- Sr3BeO4 in Pnma, #62: r2SCAN+rVV10 net magnetic moment μ 0.0 μB per atom
- Cs2KLi2SiSe2 in P-42m, #111: HSE calculated Eg (direct) 2.13 eV, calculated band gap with SOC 2.08 eV
- MgGa2SiN4 in I-42m, #121: HSE calculated band-gap energy 4.2 eV
- CsPdSe in P21/c, #14: r²SCAN cell volume per atom 31 Å3/atom
- RbWO3 (310) surface in Pm-3m, #221: GGA-PBEsol surface formation energy 1.0 J/m²
- Zr3Ta2Ga3C in P63/mcm, #193: GGA-PBEsol formation energy from the elements -0.6 eV/atom
- La4Sc4AsSe10Br in P1, #1: r²SCAN net magnetic moment μ 0.0 μB per atom
- NaBaLaWO6 in P21: r2SCAN+U formation energy from the elements -3.0 eV/atom
- Ra4Bi3 in I-43d, #220: r2SCAN+rVV10 net magnetic moment μ 0.0 μB per atom
- CsCuHgSiS4 in I212121, #24: HSE cell volume per atom 31 Å3/atom
- Co2SnAs in P21/c, #14: r2SCAN+rVV10 (remark: the magnetic order is undecided) net magnetic moment μ 0.0 μB per atom
- Ti7Pt6Cu3N3 in Pm-3m, #221: r²SCAN bulk modulus B0 225 GPa
- K2Nb6P3S6 (0001) surface in P-62m, #189: r²SCAN E_ads(H) from r2SCAN 0.99 eV
- CdAu2O4 in I41/a, #88: HSE calculated band-gap energy 3.0 eV
- Ca2ZnGeO5 in Pnma: r²SCAN bulk modulus B0 140 GPa
- HgZn2Si3As6 (30-2) surface in C2, #5: r²SCAN E_vac − E_VBM 5.2 eV
- Cs2Mo2O7 in P-1, (011) surface: r²SCAN surface formation energy 0.2 J/m²
- La4Si2PO8Cl in P21, #4: r2SCAN+rVV10 shear modulus 23 GPa, E 61 GPa
- M'-type gadolinium tantalate: HSE calculated Eg (direct) 6.08 eV, calculated band gap with SOC 5.63 eV
- HfTi2Ni2 in C2/m, (10-1) surface, no spin: r²SCAN surface formation energy 2.0 J/m²
- NiCu2Zn2 (105) surface in I4/mmm, #139, spin polarisation off: r²SCAN surface formation energy 1.4 J/m²
- Rh4Pd2Be5 (001) surface in I4/mmm, #139: RPBE energy of oxygen adsorption with the revised Perdew–Burke–Ernzerhof (RPBE) functional -0.27 eV, energy of nitrogen adsorption with the revised Perdew–Burke–Ernzerhof (RPBE) functional -0.08 eV, RPBE adsorption energy of N relative to that of O 0.19 eV
- Heusler Co2NbAl in Fm-3m, #225: r²SCAN formation energy from the elements -0.5 eV/atom
- Ta2S in P4/nmm: vdW-DF3-opt2 cell volume per atom 17 Å3/atom; vs lab value: Ta2S (Pbcm): volume = 17.35 Å³/atom (diffraction)